When alpha-CsCl (Pm-3m) (+1% biaxial strain in the (001) plane) is calculated with DFT-LDA (remark: without LO-TO splitting), the maximum zone-center phonon frequency (no LO-TO splitting) is 108 cm^-1. Experiment gives CsCl (Pm-3m) a highest zone-centre phonon of 101 cm⁻¹ (film, far-infrared transmission).
We ran DFT (PBEsol) on CuAu-type InGaAs2 (under uniaxial strain of +3% in the [110] direction, other dimensions fixed) (remark: without LO-TO splitting) and found that its maximum zone-center phonon frequency (no LO-TO splitting) is 228 cm^-1.
We ran CHGNet 0.3.0 (machine-learned potential) on beta-cobalt monoaluminide (remark: without LO-TO splitting) and found that its maximum zone-center phonon frequency (no LO-TO splitting) is 207 cm^-1.
When tetragonal BSbO4 (#141) is calculated with DFT (PBEsol) (remark: without LO-TO splitting), the maximum zone-center phonon frequency (no LO-TO splitting) is 965 cm^-1.
When HfZrSe4 (P-3m1) (+2.4% shear strain between [1-100] and [11-20]) is calculated with PET-OMAD-S+D3(BJ) (machine-learned potential) (remark: without LO-TO splitting), the maximum zone-center phonon frequency (no LO-TO splitting) is 271 cm^-1.
We ran r2SCAN meta-GGA on caesium bismuth bromide perovskite (ε_[1-100] = +4.5%, uniaxial) (remark: without LO-TO splitting) and found that its maximum zone-center phonon frequency (no LO-TO splitting) is 188 cm^-1. As measured, unstrained Cs3Bi2Br9 (trigonal (I), P-3m1) has a highest zone-centre phonon of 192 cm⁻¹ (powder, 300 K, Raman).
When orthorhombic BiSbSe4 (#63) is calculated with PET-OMat-S (machine-learned potential) (remark: without LO-TO splitting), the maximum zone-center phonon frequency (no LO-TO splitting) is 251 cm^-1.
When ZnSe (zinc(II) selenide) is calculated with Stillinger-Weber (force field) (remark: without LO-TO splitting), the maximum zone-center phonon frequency (no LO-TO splitting) is 338 cm^-1. As measured, ZnSe (F-43m) has a highest zone-centre phonon of 205 cm⁻¹ (zinc blende, powder, 300 K, Raman scattering).
We ran revPBE on orthorhombic Ta2O5 (tantalum(V) oxide) (#65) (under biaxial strain of +0.75% in the (001) plane) (remark: without LO-TO splitting) and found that its maximum zone-center phonon frequency (no LO-TO splitting) is 782 cm^-1.
We ran PET-OMat-S (machine-learned potential) on cubic YAg4In (#216) (remark: without LO-TO splitting) and found that its maximum zone-center phonon frequency (no LO-TO splitting) is 231 cm^-1.
We ran DFT-LDA on cubic perovskite potassium cadmium trifluoride (remark: without LO-TO splitting) and found that its maximum zone-center phonon frequency (no LO-TO splitting) is 477 cm^-1.
We ran vdW-DF-cx on cubic LaIn3 (#221) (remark: without LO-TO splitting) and found that its maximum zone-center phonon frequency (no LO-TO splitting) is 138 cm^-1.